DFT results

Within optB88-vdW, O [I4/mmm] (at 2 GPa) is found to have a volume of 10 Å³/atom. Within PBEsol, zinc blende MgSe (-3% biaxial strain in the (001) plane) is found to have a volume of 26 Å³/atom. In the lab, HgF (I4/mmm) shows a volume of 18.25 Å³/atom (diffraction). Within rev-vdW-DF2, HgF [P6_3mc] is found to have a volume of 18 Å³/atom. Within r2SCAN, Mg3Cu2Zn2P4 [P-3m1] (-1.6% uniaxial strain along [11-20]) is found to have a volume of 16 Å³/atom. Within PBEsol, MnCuSn [I4mm] (at 8 GPa) is found to have a volume of 14 Å³/atom. Mg4ZnSe5 [R-3m] was studied in WC, where its volume equals 20 Å³/atom. Within MACE-MPA-0 (machine-learned potential), Ca2LiGe3Al4 [P-4m2] is found to have a volume of 20 Å³/atom. Within EAM (force field), Pt4Cu3Al [I4/mmm] (remark: doubtful: it relaxed to a cell whose proportions differ from the given one's by over 8%) is found to have a volume of 13 Å³/atom. In3GaTe2S2 [F222] was studied in MACE-MPA-0 (machine-learned potential), where its volume equals 30 Å³/atom. K2ZrBr5Cl [I4mm] was studied in HSE06, where its volume equals 34 Å³/atom. AsS2 [C2/m] was studied in r2SCAN+D3(BJ), where its volume equals 21 Å³/atom. Within PBEsol, MgPbP2 [I-42d] is found to have a volume of 26 Å³/atom. MgY2 [I4/mmm] (+1.5% biaxial strain in the (100) plane) was studied in MEAM (force field), where its volume equals 29 Å³/atom. RhCo5 [P-62m] was studied in HSE12 (remark: doubtful: it relaxed to a cell whose proportions differ from the given one's by over 8%), where its volume equals 13 Å³/atom. Fe5Al3 [Im-3m] (-1% biaxial strain in the (001) plane) was studied in MEAM (force field), where its volume equals 12 Å³/atom. Nb5W4Co [P4/mmm] was studied in r2SCAN (remark: not the ground state; doubtful), where its volume equals 16 Å³/atom.